KCO2H [#63] was studied in B3PW91, where its calculated lowest direct bandgap equals 6.379 eV.
Sn3InO [#221] (-1% (001) biaxial strain) was studied in LDA, where its min. optical phonon freq. at Γ (imag. as negative) equals -176.0 1/cm.
scandium niobate (ScNbO4) [#30] was studied in r2SCAN (remark: doubtful), where its directionally averaged hole effective mass (harmonic mean) equals 3.154 m0.
Within PBEsol, KAuSe2 [#127] (remark: without LO-TO splitting) is found to have a highest Γ-point phonon frequency of 227 1/cm. Experiment gives it a highest zone-centre phonon of 231 cm⁻¹ (far-infrared absorption).